{"compound": "AuCdSn₂", "space_group": "P6̄m2", "system": "P-6m2 order with 50% unlike pairs", "method": "PET-OMAD-S (machine-learned potential)", "volume [Å³/atom]": 24}
{"compound": "W2ReS6O3", "space_group": "Cmmm", "method": "PET-OMat-S (machine-learned potential)", "volume [Å³/atom]": 23}
{"compound": "NbNi9Ga2", "space_group": "P4/mmm", "system": "-2% biaxial strain in the (001) plane", "method": "PBEsol", "volume [Å³/atom]": 11}
{"compound": "ordered Mg₀.₅Cd₀.₅S", "space_group": "R3̄m", "system": "at 8 GPa", "method": "r2SCAN", "volume [Å³/atom]": 17}
{"compound": "Ru3IrO8", "space_group": "C2/m", "system": "+1.5% biaxial strain in the (001) plane", "method": "BLYP", "volume [Å³/atom]": 11}
{"compound": "stishovite (silica)", "system": "+4.5% uniaxial strain along [110]", "method": "CHGNet 0.3.0 (machine-learned potential)", "volume [Å³/atom]": 8, "measured": "unstrained SiO2 (P42/mnm): volume 7.79 Å³/atom (diffraction)"}
{"compound": "ordered InP₀.₇₅As₀.₂₅", "space_group": "Amm2", "method": "GFN1-xTB (tight binding)", "volume [Å³/atom]": 27}
{"compound": "ScNbH₂", "space_group": "Pmmm", "system": "+3.6% biaxial strain in the (100) plane", "method": "PET-MAD-S 1.6 (machine-learned potential)", "volume [Å³/atom]": 12}